When a vanadium atom occupying a chromium lattice site in orthorhombic C1 Cr1 N1 W1 in Pmm2 (12.5% V) is calculated with r²SCAN, the length of lattice vector a is 2.739 angstrom, the b lattice parameter is 2.812 angstrom, the c-axis lattice parameter is 4.838 angstrom, the average distance from the dopant site to its 6 nearest neighbors is 2.112 angstrom and the per-atom volume change ΔV/V_0 is 0.415 %.

When an antimony atom occupying a tellurium lattice site (SbTe) (site 3 of 5) in monoclinic ordered W0.5Mo0.5Se0.75Te1.25 in Pm (10% Sb) is calculated with r2SCAN+D3(BJ), the length of lattice vector a is 6.161 angstrom, the b lattice parameter is 3.406 angstrom, the c-axis lattice parameter is 13.57 angstrom, the average distance from the dopant site to its 3 nearest neighbors is 2.739 angstrom and the per-atom volume change ΔV/V_0 is -1.200 %.

We ran r²SCAN on a tin atom occupying an antimony lattice site (SnSb) in tetragonal Cu2 Sb1 in P4/nmm (25% Sn) and found that its length of lattice vector a is 3.967 angstrom, its c-axis lattice parameter is 6.115 angstrom, its average distance from the dopant site to its 9 nearest neighbors is 2.752 angstrom and its per-atom volume change ΔV/V_0 is -0.780 %.

When Ni3Sn2 in Pnma is calculated with GGA-PBE, the length of lattice vector a is 7.169 angstrom, the b lattice parameter is 5.227 angstrom, the c-axis lattice parameter is 8.203 angstrom, the ρ is 8.936 g/cm^3, the mean NN distance is 2.549 angstrom and the closest atom–atom distance is 2.509 angstrom. Experimentally, it has a = 7.121, b = 5.193, c = 8.145 Å (powder XRD, on the paper's own axes).

When cubic BaZrO3 in Pm-3m is calculated with GGA-PBE, the length of lattice vector a is 4.228 angstrom, the ρ is 6.075 g/cm^3, the mean NN distance is 2.289 angstrom and the avg. distance from Zr to its 6 NNs is 2.114 angstrom. When BaZrO3 (Pm-3m) is measured, a = 4.192 Å (cubic perovskite) and the density is 6.26 g/cm³ (pycnometry).

We ran GGA-PBEsol on beta-SiC and found that its length of lattice vector a is 4.357 angstrom, its ρ is 3.220 g/cm^3, its mean NN distance is 1.887 angstrom and its avg. distance from C to its 4 NNs is 1.887 angstrom. Measurements on it find a = 4.36 Å (3C, 300 K) and a density of 3.217 g/cm³ (β, zincblende, x-ray).

We ran GGA-PBE on a carbon atom occupying a germanium lattice site (CGe) (site 3 of 4) in monoclinic ordered Sn0.125Si0.375Ge0.5 in Cm (6.25% C) and found that its length of lattice vector a is 14.88 angstrom, its b lattice parameter is 3.983 angstrom, its c-axis lattice parameter is 6.940 angstrom, its average distance from the dopant site to its 4 nearest neighbors is 2.110 angstrom and its per-atom volume change ΔV/V_0 is -4.026 %.

When a cadmium atom occupying an aluminum lattice site (CdAl) (next to 2 Cu and 5 Pt) in rhombohedral Al4 Cu1 Pt3 in R3 (6.25% Cd) is calculated with GGA-PBE, the length of lattice vector a is 6.920 angstrom, the c-axis lattice parameter is 8.524 angstrom, the average distance from the dopant site to its 7 nearest neighbors is 2.757 angstrom and the per-atom volume change ΔV/V_0 is 1.388 %.

When a phosphorus atom occupying a sulfur lattice site (PS) in tetragonal ordered MgS0.5Se0.5 in I-4m2 (1 in 8) is calculated with GGA-PBE, the length of lattice vector a is 8.215 angstrom, the c-axis lattice parameter is 11.89 angstrom, the average distance from the dopant site to its 4 nearest neighbors is 2.555 angstrom and the per-atom volume change ΔV/V_0 is 0.631 %.

We ran GGA-PBE on a lead atom occupying a copper lattice site (PbCu) in chalcopyrite CuInSe2 (12.5% Pb) and found that its length of lattice vector a is 5.967 angstrom, its c-axis lattice parameter is 12.02 angstrom, its average distance from the dopant site to its 4 nearest neighbors is 2.929 angstrom and its per-atom volume change ΔV/V_0 is 5.034 %.

We ran PBE+D3(BJ) on orthorhombic ordered W0.5Mo0.5Se2 in Pmmn and found that its length of lattice vector a is 3.279 angstrom, its b lattice parameter is 12.76 angstrom, its c-axis lattice parameter is 5.680 angstrom, its ρ is 8.326 g/cm^3, its mean NN distance is 2.529 angstrom and its average layer-to-layer distance is 6.379 angstrom.

We ran GGA-PBEsol on an oxygen atom occupying a nitrogen lattice site (ON) (next to 6 Ti) in cubic In1 N4 Ti3 in Pm-3m (1 in 16) and found that its length of lattice vector a is 4.347 angstrom, its average distance from the dopant site to its 6 nearest neighbors is 2.340 angstrom and its per-atom volume change ΔV/V_0 is 0.690 %.